First-principles data

- In3N2As (space group Imm2), (100) surface, 7.5 Å film: LDA VBM depth below vacuum 5.13 eV
- wurtzite gallium(III) phosphide(11-20) surface (space group P6$_{3}$mc, No. 186), 15.3 Å thick layer: optB88-vdW (remark: doubtful: it includes the strain energy of another functional's geometry) surface energy 0.85 J/m^2; vs experiment: GaP (zinc-blende, F-43m): surface energy 1.9 J/m² ((110) face)
- ordered In$_{0.5}$Ga$_{0.5}$As (space group P3m1, No. 156): GGA-PBE cell parameter a 4.210 Å, lattice parameter c 6.954 Å
- Pd2GeSi (space group Pmn21): PET-OMat-S (machine-learned potential) B$_{0}$ 134 GPa
- SnTiS$_{2}$Se$_{2}$ (space group C2/m, No. 12): LDA B$_{0}$ 42 GPa
- α-germanium monoselenide (space group Pnma, No. 62), sheet, 3 monolayers: rev-vdW-DF2 average nearest-neighbour interatomic distance 2.562 Å, thickness excluding van der Waals radii 13.67 Å, avg. interlayer spacing 5.542 Å
- TaNbO5 (space group Cm), (010) surface, 5.8 Å film: PBE0@PBE electron affinity χ 2.67 eV
- TiPbCaSrO$_{6}$ (space group I-4, No. 82): LDA+U m$_{e}$* 0.41 m_e
- PdSr$_{2}$O$_{3}$ (space group Immm, No. 71), point defect F$_{O}$ (next to 1 Pd), substituted fraction x = 1/15: mBJ calculated largest energy gap near the Fermi level 1.182 eV, calculated ε(lowest unoccupied) − ε(highest occupied) 0.000 eV
- beta-mercuric sulfide(110) surface (space group F-43m, No. 216), 12.5 Å thick layer: PET-OMAD-S+D3(BJ) (machine-learned potential) surface energy 0.45 J/m^2
- Ag$_{2}$Au (space group P-3m1, No. 164), point defect In$_{Ag}$, x_In = 5.56%: GGA-PBEsol (remark: doubtful: the k-mesh, or the interpolation on it, may be too coarse) N(E) within ~0.4 eV of E$_{F}$ 0.240 states/eV per atom
- ordered TiSi$_{0.5}$Ge$_{0.5}$ (space group Pmmm, No. 47), point defect V$_{Ge}^{0}$, vs. pure elements, 32 atoms/cell: LDA (remark: doubtful: it includes the strain energy of another functional's geometry) formation enthalpy 2.36 eV
- SnCa(010) surface (space group Cmcm, No. 63), 11.3 Å thick layer: PET-OMat-S (machine-learned potential) surface energy 0.38 J/m^2
- CoZn3O4 (space group Pm), Al substituting for Zn (site 3 of 3), 1 in 12: GGA-PBEsol cell parameter a 5.213 Å, lattice parameter b 3.198 Å, lattice parameter c 5.584 Å, avg. dopant–NN distance (4 neighbors) 1.800 Å, relative change in volume per atom -0.327 %
- chalcopyrite copper indium telluride: MACE-MPA-0 (machine-learned potential) volume per atom 31.3 Å³ per atom; vs experiment: volume 29.33 Å³/atom (diffraction)
- Sn$_{2}$Al$_{2}$WTi (space group Cc, No. 9): PET-OMAD-S (machine-learned potential) B$_{0}$ 90 GPa
- Al$_{2}$RhLi (space group I4/mmm, No. 139), point defect Al$_{Li}^{0}$, +2% biaxial (001) strain, 32-atom supercell, elemental reference states: GGA-PBEsol formation enthalpy 0.81 eV
- ordered Ga$_{0.5}$Al$_{0.5}$N(11-20) surface (space group P3m1, No. 156), 7.9 Å thick layer: GGA-PBE (remark: doubtful: the cell isn't fully relaxed) surface energy 1.91 J/m^2
- AgNaCl$_{2}$(110) surface (space group P4/mmm, No. 123), 5.5 Å thick layer: HSE06@PBE calculated VBM–CBM gap 3.28 eV
- SnTiSe$_{4}$ (space group P-3m1, No. 164), vanadium substituting for titanium, doped at 1 in 4, biaxially strained by +1% in the (0001) plane: LDA (remark: doubtful: it includes the strain energy of another functional's geometry) substitution energy E$_{sub}$ 1.80 eV
- Li$_{3}$Cl$_{2}$I(100) surface (space group I4/mmm, No. 139), 9.7 Å thick layer: GGA-PBEsol (remark: doubtful: the cell's symmetry or starting geometry may have kept it from a lower structure) surface energy 0.22 J/m^2
- ZrPtSe2Te2, Bi substituting for Te (next to 2 Pt and 1 Zr) in a sheet, 12.5% Bi: GGA-PBE N(E) within ~0.4 eV of E$_{F}$ 0.242 states/eV per atom
- GaInSSe (space group P3m1, No. 156), sheet, 4 monolayers: PBE+D3 (remark: doubtful) electron affinity χ 5.47 eV
- NbTiZrN$_{3}$ (space group Imm2, No. 44): SevenNet-0 (machine-learned potential) (remark: without LO-TO splitting) highest optical phonon frequency at Γ 462 1/cm
- Zn3S2Se (space group P3m1), Bi substituting for Se (site 1 of 2), 1 in 8: GGA-PBE cell parameter a 3.920 Å, lattice parameter c 19.43 Å, avg. dopant–NN distance (4 neighbors) 2.631 Å, relative change in volume per atom 1.312 %
- Sn$_{4}$PbTe$_{5}$ (space group I4/mmm, No. 139), point defect Sb$_{Sn}$ (site 2 of 2), x_Sb = 12.5%: SCAN (remark: doubtful) total spin magnetic moment of the cell 0.258 Bohr magnetons, largest on-site spin moment 0.057 Bohr magnetons
- double perovskite WCoBa$_{2}$O$_{6}$, point defect Co$_{i}^{0}$, vs. pure elements, 30 atoms/cell: GGA-PBEsol (remark: doubtful) formation enthalpy 4.16 eV
- Cs2PdC2 (space group P-3m1): GGA-PBE ΔH$_{f}$ -0.02 eV per atom
- WMoO4Br4 (space group Pm), sheet, 2 layers: rev-vdW-DF2 cleavage energy 0.11 J/m^2
- ordered Ta$_{0.5}$Nb$_{0.5}$N(11-20) surface (space group P-6m2, No. 187), 7.4 Å thick layer: GGA-PBE average nearest-neighbour interatomic distance 2.105 Å, film thickness (nucleus to nucleus) 5.929 Å, minimum atomic pair distance r$_{min}$ 2.009 Å
- Si$_{3}$H (space group P-3m1, No. 164), sheet, 1 layer thick: GGA-PBEsol calculated VBM–CBM gap 0.78 eV
- Al$_{2}$GaP$_{3}$ (space group P3m1, No. 156): GFN1-xTB (tight binding) B$_{0}$ 64 GPa